Calculated properties

fluorite-type GeO2 was studied in DFT (PBE) (remark: doubtful: it includes the strain energy of another functional's geometry), where its energy relative to the P3221 structure equals 658.7 meV/atom.
Within DFT (PBE), an ultrathin sheet of PtSnS4 (strained +2% along both in-plane axes) is found to have a mean distance to the nearest neighbour of 2.454 Å, a height between the outermost atoms of 2.747 Å, a shortest distance from S to its first shell of neighbours of 2.417 Å and a longest distance from S to its first shell of neighbours of 2.611 Å.
Within DFT (PBEsol), Al2Co (P-3m1) (NSP calculation) (remark: doubtful: it includes the strain energy of another functional's geometry) is found to have an energy relative to the ferromagnetic start of 6.66 meV per Co atom.
Within SevenNet-l3i5 (machine-learned potential), OsMgO3 (R-3) (remark: doubtful: it relaxed to a cell whose proportions differ from the given one's by over 8%) is found to have a shear modulus (Hill average) of 35.34 GPa, a Young's modulus (Hill average) of 97.69 GPa, an elastic constant C11 of 168.4 GPa, an elastic constant C12 of 123.3 GPa, an elastic constant C13 of 121.1 GPa and an elastic constant C33 of 173.7 GPa.
Within RPBE, Li7VO6 (R3) (remark: doubtful) is found to have an electron effective mass of 2.22 electron masses.
zinc-blende ZnSe (F-43m) (-3% (001) biaxial strain) was studied in Stillinger-Weber (force field), where its lowest optical phonon at the zone centre (negative if imaginary) equals 339.3 cm⁻¹.
Within DFT (PBE), wurtzite BN is found to have a formation energy of -1.18 eV per atom. In the lab, BN (P63mc) shows a formation enthalpy of -262 kJ/mol (w-BN (wurtzitic), 298 K, derived from measured w-BN to h-BN transformation enthalpy, differential scanning calorimetry).
Zn2CdMg3Se6 (P3m1) was studied in PET-OMat-S (machine-learned potential), where its volume equals 26.3 Å³ per atom.
Within r2SCAN meta-GGA, Al2Li (Fm-3m) (cell parameters taken from AuAl2) is found to have a calculated band gap of 0.00 eV.
Within optB88-vdW, TiSeTe (Pm) is found to have a density of states within about 0.4 eV of the Fermi level of 0.415 states/eV per atom.
Within RPBE, cubic spinel In2CdO4 is found to have a volume of 15.1 Å³ per atom. In the lab, it shows a volume of 13.75 Å³/atom (diffraction).
Within HSE06@PBE, Al4ZnMgO8 (F-43m) (+3.6% (001) biaxial strain) is found to have a calculated band gap of 5.82 eV.